DFT results

Within DFT-LDA, PtPdTe4 (C2/m) is found to have a calculated energy gap of 0.00 eV. The (010) surface plane of NbAs$_{2}$ (niobium diarsenide) (#12) (6.8 Å thick) was studied in MACE-MPA-0 (machine-learned potential), where its surface energy per unit area equals 1.55 J m⁻². BaHfO2 (R3m) was studied in DFT (PBE), where its average Fermi velocity equals 1.928 10⁵ m/s. HfZrN$_{2}$O (#8) was studied in r2SCAN meta-GGA, where its average bond length from O to its 4 closest atoms equals 2.288 Å. Within PET-OMat-S (machine-learned potential), a neutral Si-site vacancy (site 5 of 5) in ordered Ge$_{0.5}$Si$_{2.5}$C (#25) (32-atom host supercell, chemical potentials taken from the elemental phases) is found to have an E$_{f}$ of 2.93 eV. Within r2SCAN meta-GGA, Si replacing Sb in K$_{2}$Sb$_{2}$Al$_{2}$O$_{7}$ (#164) (1/4 substitution) is found to have a lattice constant a of 5.600 Å, a unit-cell edge length c of 8.080 Å, a mean distance between the dopant and its 3 nearest neighbours of 1.651 Å and a change in average atomic volume of -1.494 %. Within PBE+D3(BJ), Na$_{2}$Au$_{3}$ (#71) is found to have a density of states within about 0.2 eV of the Fermi energy of 0.236 states/eV per atom. As measured, InS (Pnnm) has a volume of 23.29 Å³/atom (diffraction). Within rev-vdW-DF2, InS (P-6m2) is found to have a volume per atom of 26.6 Å3/atom.